Simulation summary

Ru2V2SrO9 (space group Cmc21, #36) / PBE+U / unit-cell edge length a: 23.36 Å / b lattice parameter: 5.448 Å / lattice parameter c: 5.479 Å
TiZr2HfS8 (space group P-4m2, #115) / GGA-PBE / computed direct gap Eg,dir: 0.368 eV
AlGaN2 (space group P3m1, #156) / MACE-MPA-0+D3(BJ) (machine-learned potential) / E − E(Pmn21): 4.53 meV per atom
Bi2FeAlO6 (space group R3) / GGA-PBEsol (remark: not the ground state) / unit-cell edge length a: 5.474 Å / lattice parameter c: 13.56 Å / density: 8.451 g/cm3 / mean NN distance: 1.996 Å / minimum first-shell coordination distance d_min of O: 1.884 Å / longest O–X distance (X = first-shell neighbor): 1.973 Å
Ruddlesden-Popper ZrBa2O4 (space group I4/mmm, #139), under uniaxial strain of +1.5% in the [110] direction / PET-OMAD-S+D3(BJ) (machine-learned potential) / E_strain: 1.849 meV per atom / uniaxial normal stress (compression negative): 2.392 GPa
Pt3TiSSe7 (space group P3m1, #156), (11-20)-plane biaxial strain: +2.4% / PBE+D3(BJ) (remark: doubtful) / density of states within about 0.4 eV of the Fermi energy: 0.293 states/eV per atom
ReSnS2Se2 (space group P3m1, #156), (0001)-plane biaxial strain: -3% / r2SCAN+D3(BJ) / unit-cell edge length a: 3.384 Å / lattice parameter c: 24.95 Å / density: 7.072 g/cm3 / mean NN distance: 2.526 Å / minimum first-shell coordination distance d_min of S: 2.395 Å / longest S–X distance (X = first-shell neighbor): 2.539 Å
Co2P (space group Pnma) / PET-OMat-S (machine-learned potential) / atomic volume: 11 Å3/atom; vs observed: volume = 10.92 Å³/atom (diffraction)
Mo2S3Se (space group P-3m1), +3% shear strain between [1-100] and [11-20] / vdW-DF-C09 / computed direct gap Eg,dir: 1.598 eV
TaSi4C5 (space group R3m, #160) / PET-OMat-S (machine-learned potential) / lowest ω_opt(Γ) (< 0 if imaginary): 77.00 cm^-1
WHfC2 (space group P4/mmm, #123) / GGA-PBE / θD from the mean sound velocity: 550.4 K
AlLaMgO4 (space group I4mm, #107) / GGA-PBEsol / computed direct gap Eg,dir: 2.667 eV
Na9Ga4 (space group Cmcm), -3% biaxial strain in the (001) plane / GGA-PBEsol (remark: doubtful) / E_strain: 7.218 meV per atom
Ir2Cr2KO8 (space group C2/m, #12) / PBE+U / largest local spin magnetic moment μ_spin: 2.910 μB
ZnPbI4 (space group P3m1, #156), +2.4% biaxial strain parallel to (0001), zero out-of-plane strain / PBE+D3(BJ) / orientationally averaged effective hole mass (harmonic average): 0.815 m₀ / E_strain: 5.938 meV per atom / average in-plane stress (tensile positive): 1.072 GPa
TaWCN (space group Cm) / DFT-LDA / N(EF): 0.101 states/eV per atom
Zr2P2ClBr, sheet, -2% biaxial strain in its plane / r²SCAN (remark: doubtful) / E_vac − EF: 3.9 eV
NiFeBr4, free-standing 2D crystal / GGA-PBE / net magnetization: 1.0 μB per atom
TiZrSi2 (space group Pmm2, #25), pressurized to 10 GPa / DFT-LDA / density of states within about 0.2 eV of the Fermi energy: 0.480 states/eV per atom
Ti6Nb2Si7Ge (space group Pmmm, #47), +2.25% [100]/[010] shear strain / PET-MAD-S 1.6 (machine-learned potential) / E_strain: 1.268 meV per atom / shear stress: 1.190 GPa
Ta2ScAlO8 (space group I-4, #82) / GGA-PBE / atomic volume: 10 Å3/atom
TiHfLaLiO6 (space group F-43m, #216) / GGA-PBEsol / computed direct gap Eg,dir: 2.405 eV
FeBi2LaO6 (space group R3, #146) / WC / largest local spin magnetic moment μ_spin: 3.738 μB
Zn4SSe2Te (space group I-4), +0.75% uniaxial strain along [100] / Stillinger-Weber (force field) / E_strain: 0.287 meV per atom / uniaxial normal stress (compression negative): 0.522 GPa
marcasite-type FeSe2 (space group Pnnm), -1.2% uniaxial strain along [010] / HSE (remark: doubtful) / computed direct gap Eg,dir: 1.978 eV
Chevrel-type Mo6LuS8 / GGA-PBEsol (remark: doubtful) / density of states within about 0.4 eV of the Fermi energy: 0.272 states/eV per atom
Cd4S3Se (space group Pmm2, #25), (001)-plane biaxial strain: -0.8% / Stillinger-Weber (force field) / atomic volume: 25 Å3/atom
GeSi3 (space group Pmn21, #31), +1.5% biaxial strain parallel to (001), zero out-of-plane strain / DFT-LDA (remark: without LO-TO splitting) / highest optical phonon frequency at Γ: 488 cm^-1; vs observed: Si0.75Ge0.25 (diamond-type random alloy, Fd-3m): highest zone-centre phonon = 502 cm⁻¹ (film, 300 K, Raman scattering)
Zn6MoV (space group P4/mmm, #123) / TPSS / density of states within about 0.2 eV of the Fermi energy: 0.312 states/eV per atom
rutile PtO2 (space group P42/mnm, #136) / GGA-PBEsol (remark: doubtful) / mean NN distance: 1.974 Å
cubic perovskite PbCsF3, under uniaxial strain of +0.5% in the [111] direction / PBE+D3(BJ) / atomic volume: 23 Å3/atom; vs observed: unstrained PbCsF3 (Pm-3m): volume = 21.77 Å³/atom (diffraction)
AlInCu2Se4 (space group I-4, #82), under uniaxial strain of +3% in the [100] direction / GLLB-SC / orientationally averaged effective hole mass (harmonic average): 0.251 m₀